DFT results

In3Sc4N7 (#160) by PBEsol -> ε_s 44.1
Sr4AlGa3O10 (Fmm2), on the lattice of Ca4AlGa3O10 by r2SCAN -> ε_s 9.5
ZnHgBe2Se4 (#8) by r2SCAN -> ε_s 11.3
rutile GeO2 (P42/mnm), +1.8% shear strain between [001] and [100] by r2SCAN -> ε_s 12.9 [observed: unstrained GeO2 (P42/mnm): static permittivity 14.5 (single crystal, in the basal plane, infrared reflectance)]
Li2PtO3 (C2/m) by PBEsol -> ε_s 19.2
MgTiRhAl (F-43m) by PBEsol -> ε_s 42.1
Ag3K2RbSb2 (#166) by PBEsol (remark: doubtful) -> ε_s 13.4
wolframite-type VInO4 (#13) by r2SCAN -> ε_s 29.8
KBrCl2 (#166) by PBEsol -> ε_s 6.0
ZnRbNaS2 (#156) by PBEsol (remark: doubtful) -> ε_s 11.3
Ti2ZrO6 (#8), at 5 GPa by PBEsol -> ε_s 32.0
MgAl2Se4 (I-42m), +1.5% biaxial strain in the (001) plane by r2SCAN -> ε_s 7.5
AlGa2InP4 (#111) by PBEsol -> ε_s 12.5
Al3In2N5 (#160), -1% (0001) biaxial strain by PBEsol (remark: doubtful) -> ε_s 10.4
KNa4CuO2Se (P4/mmm), +1.5% uniaxial strain along [001] by PBEsol -> ε_s 8.4
Sr4N2HCl (#166) by r2SCAN -> ε_s 15.8